DFT results

Compound, Space group, System, Method, Remark, Result, experimental value
GaAl2As3, "Cc, no. 9", -, r2SCAN, -, volume per atom 22.9 A^3/atom, -
Zr2Al3C4, "P6_3/mmc, no. 194", -, r2SCAN, -, total magnetic moment per atom 0.00 μB/atom, -
double perovskite Mn2FeReO6, -, -, r2SCAN+U, -, largest local moment 4.14 μ_B; magnetization 0.00 T; energetic preference for ferromagnetism over the lowest-lying alternative ordering -43 meV per magnetic atom, "ordered moment = 4.86 μB (for Fe, 1.5 K, neutron powder diffraction), saturation moment per atom = 0.5 μB (magnetisation)"
orthorhombic calcium titanate, "Pnma, no. 62", (112) face, r2SCAN, -, surface formation energy 1.17 J m-2, -
Ga2Te5 (digallium pentatelluride), "I4/m, no. 87", -, HSEsol, -, calculated minimum direct band gap 1.48 eV; crystallographic density Dx 6.04 g/cc; formation energy with respect to competing phases -13 meV atom⁻¹, "density = 5.85 g/cm³ (tetragonal, single crystal, directly measured density); Ga2Te5 (I4/m): smallest direct gap = 1.36 eV (film, optical absorption corrected for scattering)"
Ca2NF (calcium nitride fluoride), "I4_1/amd, no. 141", -, HSE06, -, total magnetic moment per atom 0.00 μB/atom, -
Sc11Rh4Al9, Cmmm, -, r2SCAN, -, total magnetic moment per atom 0.00 μB/atom, -
OsIrAl2, "Fm-3m, no. 225", -, "RPA on RPBE's orbitals, for r2SCAN's lowest face", -, surface energy γ (RPA) 2.81 J m-2, -
S8O (octasulfur monoxide), "Pca2_1, no. 29", (111) face, r2SCAN+rVV10, -, surface formation energy 0.16 J m-2, -
TiGe, Cmcm, -, r2SCAN+rVV10, -, K0 138 GPa, -
Cu2HfGa, "P6_3/mmc, no. 194", (11-21) face, r2SCAN, perhaps lowered by a distortion, surface formation energy 1.95 J m-2, -
LiMgPdGa, "F-43m, no. 216", -, r2SCAN, -, shear elastic modulus 40 GPa; modulus of elasticity 103 GPa, -